First-principles data

Crystal & Symmetry & Case & Theory & Result & lab value \\
\hline
Ti3MoN2 & Imm2 & +1.5% uniaxial strain along [010], other dimensions held & r2SCAN & mean distance to the nearest neighbour 2.023 Å; shortest distance from N to its first shell of neighbours 1.977 Å; longest distance from N to its first shell of neighbours 2.123 Å & - \\
ordered Hf0.5Ti0.5 & Cmmm & - & MS2 & density of states within about 0.2 eV of the Fermi level 1.785 states/eV per atom & - \\
Ruddlesden-Popper Sr2HfO4 & - & at 4 GPa & PET-OMAD-S (machine-learned potential) & volume 14.5 Å³/atom & - \\
ordered InGa0.5Al0.5O3 & Cm & +1% biaxial strain in the (001) plane & PBEsol & mean electron effective mass 0.21 m_e & - \\
ordered Cd0.25Zn0.75S & P3m1 & - & LDA & calculated band gap 1.52 eV & Cd0.25Zn0.75S (alloy, P63mc): band gap 3.2 eV (film, optical absorption) \\
Li2ZrWO6 & R3 & - & PET-OMat-S (machine-learned potential) & volume 11.1 Å³/atom & - \\
Hf2NbVO8 & Cmm2 & - & PBE & largest spin moment on one atom 1.674 μB & - \\
Al6P5As & P-4m2 & at 4 GPa & GFN1-xTB (tight binding) & volume 20.4 Å³/atom & - \\
SnMgO2 & - & sheet, -1% biaxial strain in its plane & PBE & calculated band gap 2.17 eV & - \\
rock-salt PbTe & Fm-3m & -0.5% biaxial strain in the (110) plane & GFN1-xTB (tight binding) & energy relative to the unstrained cell 0.887 meV/atom; mean in-plane stress, positive in tension -0.941 GPa & - \\
Al3NP2 & P3m1 & - & PBE & shear modulus (Hill average) 47.61 GPa; Young's modulus (Hill average) 122.8 GPa; elastic constant C11 155.2 GPa; elastic constant C12 66.33 GPa; elastic constant C13 54.13 GPa; elastic constant C33 224.9 GPa & - \\
ordered Na0.5Li0.5NbSe3 & R3 & - & MACE-MPA-0+D3(BJ) (machine-learned potential) & formation energy -0.73 eV/atom & - \\